Q: What does LDA give for L12 AuPd3 [Pm-3m]?
A: The average DOS within approximately ±0.2 eV of the Fermi level is 1.310 states/eV per atom.

Q: What does GGA-PBEsol give for ordered Zr₀.₇₅Hf₀.₂₅O₂ [#25] (+1.5% uniaxial strain along [100], other dimensions held)?
A: The conduction-band effective mass is 0.78 m0.

Task: estimate the GFN1-xTB (tight binding) result for anatase titania [#141] (-0.5% biaxial strain in the (110) plane).
Answer: V/N 10.1 Å3/atom
As measured, unstrained TiO2 (I41/amd) has a volume of 11.36 Å³/atom (diffraction).

Task: estimate the GGA-PBEsol result for SbAlP₂ [#8].
Answer: mean distance d_avg of the 4 nearest atoms from the Sb site 2.719 Å